[HSE06] Cu2InBSe4 (space group #82): theoretical E_gap = 1.73 eV
[HSE06] indium vanadium oxide InVO2 (space group #166), applied [0001]–[1-100] shear of +4.5%: theoretical E_gap = 0.00 eV
[HISS] orthorhombic lanthanum gallate: theoretical E_gap = 6.47 eV [observed: band gap = 4.4 eV (orthorhombic perovskite)]
[HISS] silver hexafluoroantimonate (AgSbF6) (space group #148), at 12 GPa: theoretical E_gap = 4.93 eV
[r²SCAN0] ordered GaP0.5Sb0.5 (space group #26), in the Al2PSb lattice: theoretical E_gap = 1.68 eV
[r²SCAN50] TaMnIrAl intermetallic (space group #216), +1.5% uniaxial strain parallel to [111]: theoretical E_gap = 3.48 eV
[HSE06] InAg6Al (space group P4/mmm): theoretical E_gap = 0.00 eV
[r²SCAN+rVV10] TiNbVW intermetallic (space group #216), (001) plane strained biaxially by +1.5%, remaining dimensions unchanged: theoretical E_gap = 0.00 eV
[HSE03] VNi2Zn (space group P4/mmm): theoretical E_gap = 0.00 eV
[HSE06] CoCuAl intermetallic (space group #107), -2.4% uniaxial strain parallel to [110]: theoretical E_gap = 0.00 eV
[rVV10] In2GaF5 (space group I4mm): theoretical E_gap = 2.62 eV
[BLYP+U] iron(III) niobate (FeNbO4) (space group #30), in the ScNbO4 lattice: theoretical E_gap = 1.64 eV [observed: unstrained FeNbO4 (alloy, Pbcn): band gap = 2.08 eV (photoelectrochemical spectral response)]